Calculations on Pb3SnTe4 in P4/mmm with PBE0 yield a calculated band gap of 1.3 eV.
With rigid-ion Morse (force field), we obtain for ordered Ge0.25Si0.75O2 in C2/m (-0.75% (100) biaxial strain) a volume of 9 Å³ per atom.
With PET-OMAD-S (machine-learned potential), we obtain for Zn5SSe3Te in Imm2 (+1.6% biaxial strain in the (001) plane) an energy relative to the unstrained cell of 2.647 meV/atom and a mean in-plane stress, positive in tension of 1.155 GPa.
With PBEsol, we obtain for MgHgZnTe3 in C2221 a hole mass (harmonic mean over directions) of 0.211 m_e and an energy relative to the Imm2 order of -0.163 meV/atom.
Calculations on vanadium monoxide in Pm-3m with r2SCAN yield a bulk modulus of 282 GPa.
With rev-vdW-DF2, we obtain for Li3Ga in Fm-3m a density of states within about 0.2 eV of the Fermi level of 0.401 states/eV per atom and a mean Fermi velocity of 8.051 10⁵ m/s.
With LDA, we obtain for ordered Ge0.5Si0.5O2 in P2 (remark: doubtful) a hole mass (harmonic mean over directions) of 4.751 m_e.
Calculations on HfSSe in P3m1 (+3% shear strain between [0001] and [1-100]) with PBE+D3(BJ) yield an energy relative to the unstrained cell of 0.775 meV/atom and a shear stress of 0.346 GPa.
Calculations on WMoS4 in P-6m2 (+3% biaxial strain in the (0001) plane) with PBE0@PBE yield a calculated smallest direct gap of 2.395 eV. In the lab, unstrained WMoS4 (alloy, P63/mmc) shows a smallest direct gap of 1.92 eV (80 K, reflectance).
With PBEsol+D3(BJ), we obtain for Mg2SSe in R-3m a mean electron effective mass of 0.30 electron masses.
With PBEsol, we obtain for Mg2OsH6 in Fm-3m (-1% (111) biaxial strain) a volume of 8 Å³ per atom.
Calculations on Sn4GeS3Te2 in R3m (-0.5% (0001) biaxial strain) with PBEsol yield a calculated band gap of 0.0 eV.